Q: What does HISS give for chalcopyrite copper aluminum telluride (structure relaxed with r2SCAN+rVV10)?
A: The calculated band gap is 2.6 eV.
Experimentally, CuAlTe2 (I-42d) has a band gap of 2.06 eV.

Task: estimate the PBE+D3 result for orthorhombic BaZn2As2.
Answer: calculated band gap 0.3 eV
Experiment gives BaZn2As2 (tetragonal ThCr2Si2-type (beta), I4/mmm) a band gap of 0.23 eV (ceramic, four-probe dc conductivity).

Task: estimate the MS2 result for half-Heusler TiPtSn.
Answer: calculated band gap 0.9 eV

Q: What does r2SCANh give for B1 lithium hydride?
A: The calculated band gap is 4.2 eV.

Task: estimate the revTPSS result for h-holmium manganite (remark: 4f levels left out).
Answer: calculated band gap 0.7 eV
When it is measured, the optical gap is 1.35 eV (powder, absorption edge).

Q: What does revTPSS give for KY(TeO3)2 [Pnma]?
A: The calculated band gap is 3.1 eV.

Q: What does r2SCANh give for alpha-boron suboxide?
A: The calculated band gap is 2.7 eV.

Task: estimate the HSE result for La3LuSe6 [Pnnm] (structure relaxed with r2SCAN+rVV10).
Answer: calculated band gap 1.0 eV
Experiment gives it a band gap of 1.26 eV (powder, diffuse reflectance).

Q: What does B3LYP give for orthorhombic silicon phosphide (structure relaxed with r2SCAN+rVV10) (remark: it relaxed far from the starting structure)?
A: The calculated band gap is 2.4 eV.
In experiments on it, the band gap is 1.71 eV.

Task: estimate the RPBE result for BaHo2ZnO5 [Pnma] (remark: 4f levels left out).
Answer: calculated band gap 3.1 eV

Q: What does DFT-LDA give for cubic silicon pyrophosphate [Pa-3]?
A: The calculated band gap is 6.0 eV.

Q: What does r²SCAN give for aluminum tribromide (AlBr3) [P21/c]?
A: The calculated band gap is 4.7 eV.

Task: estimate the r2SCAN+U+rVV10 result for double perovskite cesium sodium iron chloride.
Answer: calculated band gap 2.3 eV
Experimentally, it has an optical gap of 2.48 eV (at 90 K, by optical absorption, on a single crystal).

Q: What does HSE give for olivine-type Mg2GeSe4 (at the r²SCAN equilibrium geometry)?
A: The calculated band gap is 2.4 eV.
Experiment gives Mg2GeSe4 (Pnma) a band gap of 2.02 eV (orthorhombic, single crystal).

Task: estimate the an optimally tuned hybrid with spin-orbit coupling result for stibnite (antimony sulfide) (structure relaxed with r2SCAN+rVV10).
Answer: calculated band gap 1.8 eV
As measured, it has a band gap of 1.78 eV (298 K, direct).

Task: estimate the HSE result for K2EuSiSe5 [P21/c] (structure relaxed with r2SCAN+rVV10).
Answer: calculated band gap 1.9 eV
Experiment gives it a band gap of 2.0 eV (monoclinic).

Task: estimate the LAK result for InSb2S4Cl [C2/m].
Answer: calculated band gap 1.9 eV
Measurements on it find a band gap of 1.8 eV (UV-vis diffuse reflectance).

Q: What does HSEsol give for Ba3Tb2P4S16 [Pbcn] (remark: 4f levels left out)?
A: The calculated band gap is 3.3 eV.

Task: estimate the r2SCAN+rVV10 result for lanthanum oxytelluride (La2O2Te) [I4/mmm].
Answer: calculated band gap 2.5 eV

Task: estimate the HSEsol result for tetragonal Na3PS4 [P-421c].
Answer: calculated band gap 3.3 eV
In experiments on it, the band gap is 4.05 eV (powder, UV-vis diffuse reflectance).

Q: What does evGW0 give for defect chalcopyrite CdIn2Te4 [I-4] (on the r2SCAN+rVV10 structure)?
A: The calculated band gap is 2.0 eV.
Experimentally, it has a band gap of 1.26 eV.

Q: What does PBE0 give for half-Heusler TiNiSn [F-43m]?
A: The calculated band gap is 1.3 eV.

Task: estimate the B3LYP result for barium copper sulfur fluoride (BaCuSF) [P4/nmm].
Answer: calculated band gap 3.2 eV
In the lab, it shows an optical gap of 3.2 eV (at about 300 K).

Q: What does revPBE+D3 give for Sc3CrO6 [R-3]?
A: The calculated band gap is 2.1 eV.

Task: estimate the HSE06+D3 result for rock-salt lanthanum phosphide [Fm-3m].
Answer: calculated band gap 0.0 eV

Task: estimate the HISS result for CASN (CaAlSiN3) [Cc] (at the r²SCAN equilibrium geometry).
Answer: calculated band gap 5.4 eV
Measurements on CaAlSiN3 (Cmc21) find an optical gap of 5.3 eV (powder, absorption edge, approximate, diffuse reflection).

Q: What does HSEsol give for X2 phase YSO?
A: The calculated band gap is 6.5 eV.
When Y2SiO5 (C2/c) is measured, the optical gap is 6.69 eV (8 K).

Q: What does G0W0@PBE give for BaAl4Se7 [Pc] (structure relaxed with r2SCAN+rVV10)?
A: The calculated band gap is 3.9 eV.

Task: estimate the BEEF-vdW result for potassium zinc cyanide (K2Zn(CN)4) [Fd-3m].
Answer: calculated band gap 6.1 eV

Task: estimate the vdW-DF-cx result for iridium triantimonide (IrSb3) [Im-3].
Answer: calculated band gap 0.1 eV

Task: estimate the HSE result for K3B6O10Cl [R3m].
Answer: calculated band gap 6.9 eV

Q: What does G0W0@HSE06 give for Sr2SnS3F2 [Pnma] (at the r²SCAN equilibrium geometry)?
A: The calculated band gap is 4.2 eV.
In experiments on Sr2SnS3F2 (orthorhombic), the band gap is 3.06 eV.